crystal; space group; theory; atomic volume [Å³/atom]; experiment
AlAgSi₃O₈; P1̄, No. 2; DFT (r2SCAN); 13.1; -
Zn₄Y₈Ba₅O₂₁; I4/m, No. 87; r²SCAN+rVV10; 14.1; -
BeHg₃Se₄; I4̄2m, No. 121; r²SCAN+rVV10; 25.4; -
GaIr₂Y₂; Immm, No. 71; DFT (r2SCAN); 20.1; -
brannerite-type zinc metavanadate; -; DFT (r2SCAN); 11.1; ZnV2O6 (C2): volume 11.07 Å³/atom (diffraction)
Nb₂As₄O₁₅; P2₁, No. 4; DFT (r2SCAN); 15.4; -
Ga₇Zn₁₆BiAg₈S₃₂; I4̄2m, No. 121; r²SCANh; 20.9; -
Cu₂PbSiS₄; P3₂21, No. 154; DFT (r2SCAN); 20.0; -
Ru₃TaSi₂; P4/mmm, No. 123; DFT (r2SCAN); 13.4; -
YVO4; Cmcm; DFT (r2SCAN); 14.9; YVO4 (I41/amd): volume 13.28 Å³/atom (diffraction)
Co2GaPb; Fm-3m; DFT (r2SCAN); 14.4; -
Cd₃Pd₁₂Mg; Im3̄m, No. 229; DFT (r2SCAN); 15.7; -
LaScAu; P4/nmm; r²SCAN+rVV10; 26.1; -
NiLaGeH; P4/nmm, No. 129; DFT (r2SCAN); 16.5; -
AlMo₂C MAX phase; -; DFT (PBEsol); 13.0; -
diantimony tritelluride (Sb₂Te₃); C2/m, No. 12; r²SCAN+rVV10; 33.2; Sb2Te3 (R-3m): volume 31.24 Å³/atom (diffraction)
CaAl2O4; Cmcm; DFT (r2SCAN); 9.5; CaAl2O4 (P21/c): volume 12.73 Å³/atom (diffraction)
InMg₂AgS₄; Cm, No. 8; DFT (r2SCAN); 23.5; -
Cu16Fe8SnSi7Se32; C2; DFT (r2SCAN); 21.3; -
YRbTe₂; P6₃/mmc, No. 194; DFT (r2SCAN); 37.6; -
Ag2MgSnSe4; I-4; DFT (r2SCAN); 27.4; -
Ca2InN; Cmcm; DFT (r2SCAN); 22.0; volume 22.16 Å³/atom (diffraction)
VHf₄N₄; I4/m, No. 87; DFT (r2SCAN); 12.3; -
Bi₂CaTe₄; R3̄m, No. 166; DFT (r2SCAN); 35.7; -